Computed values

Crystal; Space group; System; Theory; Remark; Result; observed
rhombohedral TlKCl₂; R3̄m, No. 166; -; MS-PBEl; -; "calculated widest band gap in the vicinity of the Fermi level 4.227 eV; calculated gap between the highest occupied and lowest unoccupied levels 4.227 eV"; -
triclinic ZrHf₇N₈; P1̄, No. 2; C at the N position (CN) (site 3 of 4), 1 out of 16; DFT-HSE06; -; DOS within ~0.4 eV of EF 0.267 states/eV per atom; -
rhombohedral HgCaI₂; R3̄m, No. 166; -; DFT-PBEsol; doubtful: it relaxed to a cell whose proportions differ from the given one's by over 8%; mean atomic volume 40.0 Å3/atom; -
tetragonal GaRh₄Ir₂Mo; P4/mmm, No. 123; -; PET-MAD-S 1.6 (machine-learned potential); -; bulk elastic modulus 252 GPa; -
rhombohedral Ni₄SrO₈; R3̄m, No. 166; -; N12-SX; -; "calculated widest band gap in the vicinity of the Fermi level 1.179 eV; calculated gap between the highest occupied and lowest unoccupied levels 1.179 eV; largest on-site spin moment 1.651 μ_B"; -
Ta4WC5; I4/mmm; (110) surface, 8.8 Å film; DFT-PBEsol; -; WF 3.78 eV; -
cubic AlIr₇; Fm3̄m, No. 225; neutral Ir-on-Al antisite (IrAl), 32-atom host supercell; DFT-r2SCAN; -; DOS within ~0.4 eV of EF 0.750 states/eV per atom; -
cubic InRu₂Nb; Fm3̄m, No. 225; -; DFT-r2SCAN; -; "unit-cell parameter a 6.346 Å; D_calc 10.65 g cm⁻³; average nearest-neighbor distance 2.748 Å; average distance from In to its 8 nearest neighbors 2.748 Å"; -
Mg3V2O8; Cmce; -; DFT-HSE06; -; formation energy -2.69 eV/atom; -
monoclinic As₂Te₃; -; Al at the As position (AlAs) (3-fold site), 1 out of 12; rVV10; -; substitutional energy -0.61 eV; -
tetragonal AlRh₅Mg₂B₂; P4/mbm, No. 127; C at the B position (CB), 1 out of 8; DFT-r2SCAN; -; "unit-cell parameter a 9.325 Å; c lattice constant 2.902 Å; mean dopant–neighbour distance over the 6 closest atoms 2.130 Å; lattice volume change on a per-atom basis -0.177 %"; -
monoclinic I; C2, No. 5; substitutional Se (SeI) (site 3 of 4), 1 out of 24; PET-OMat-S+D3(BJ) (machine-learned potential); -; substitutional energy 0.80 eV; -
orthorhombic CaBaGe; Pnma, No. 62; Mg at the Ca position (MgCa), 1 out of 8; DFT (LDA); doubtful: it includes the strain energy of another functional's geometry; substitutional energy 0.41 eV; -
MgZr5ScSn; Amm2; -; PET-OMat-S (machine-learned potential); -; bulk elastic modulus 85 GPa; -
tetragonal Zn₂BeMgO₄; I4̄2m, No. 121; neutral Be-on-Mg antisite (BeMg), 40-atom supercell, referenced to the pure elements; PET-OMat-S (machine-learned potential); -; formation enthalpy 0.56 eV; -
rhombohedral Co₂Rh₃Ru₃; R3̄m, No. 166; (112̄0) slab, 5.3 Å slab; DFT-PBEsol; -; "average nearest-neighbor distance 2.450 Å; slab thickness between the outermost nuclei 3.772 Å; minimum nearest-neighbour distance 2.374 Å"; -
Hf6AgSb2; P-62m; (10-10) surface, 20.0 Å film; HSE12s; -; calculated electronic band gap 0.00 eV; -
tetragonal RhRuSr₂Si₂; P4̄m2, No. 115; -; rev-vdW-DF2; -; DOS within ~0.4 eV of EF 0.507 states/eV per atom; -
LaYCu2S2Te2; Pc; -; DFT-HSE06; -; Debye temperature from elastic constants 261.1 K; -
rhombohedral In₄CdP₄S; R3m, No. 160; -; DFT-HSE06; -; "calculated widest band gap in the vicinity of the Fermi level 1.274 eV; calculated gap between the highest occupied and lowest unoccupied levels 1.274 eV"; -
tetragonal Ag₅La₄Ca; P4/mmm, No. 123; (110) slab, 5.2 Å slab; DFT-r2SCAN; -; calculated electronic band gap 0.00 eV; -
Sc5Ir6Sn; C2/m; Nb substituting for Sc (site 2 of 3), 1 in 10; BEEF-vdW; -; substitutional energy 1.47 eV; -
tetragonal NiIr₄; I4/m, No. 87; (100) slab, 8.9 Å slab; vdW-DF3-opt2; doubtful: it includes the strain energy of another functional's geometry; surface energy per unit area 3.55 J/m^2; -
tetragonal BPSe₄; I4̄, No. 82; neutral interstitial P (Pᵢ), 30-atom supercell, referenced to the pure elements; MACE-MPA-0 (machine-learned potential); -; formation enthalpy 0.81 eV; -
RuPt4Al2; I4mm; -; HISS; -; DOS within ~0.4 eV of EF 0.465 states/eV per atom; -
orthorhombic PdNi₅Si₃; Amm2, No. 38; -; DFT (LDA); doubtful: it includes the strain energy of another functional's geometry; E_mix (ref. Pd₂Si and Ni₂Si, both P6̄2m) 49.77 meV atom⁻¹; -
monoclinic MoZnO₄; -; Ti at the Zn position (TiZn), 1 out of 4; r2SCAN+D3(BJ)-ATM; -; substitutional energy -3.33 eV; -
tetragonal Ir₄VLa₂Si₃; P4̄m2, No. 115; neutral interstitial Ir (Irᵢ), 30-atom host supercell; DFT-HSE06; doubtful; total magnetization of the cell 4.153 μ_B; -
monoclinic TiMn₂Se₄; Cm, No. 8; -; DFT-r2SCAN; -; mean atomic volume 21.4 Å3/atom; -
Zr2Ti3NbN6; Pmm2; neutral N vacancy (site 4 of 6), 48-atom cell; DFT-r2SCAN; -; "mean outward relaxation of the nearest neighbours around the defect 0.066 Å; largest displacement magnitude among host-lattice atoms 0.130 Å"; -
scheelite-type MoCaO₄; -; As at the O position (AsO), 1 out of 16; r2SCAN+rVV10; doubtful; calculated widest band gap in the vicinity of the Fermi level 0.892 eV; undoped MoCaO4 (I41/a): band gap = 4.76 eV (single crystal, optical absorption edge)
CaGa2Al2; P4/nmm; -; r2SCAN+rVV10; -; calculated electronic band gap 0.00 eV; -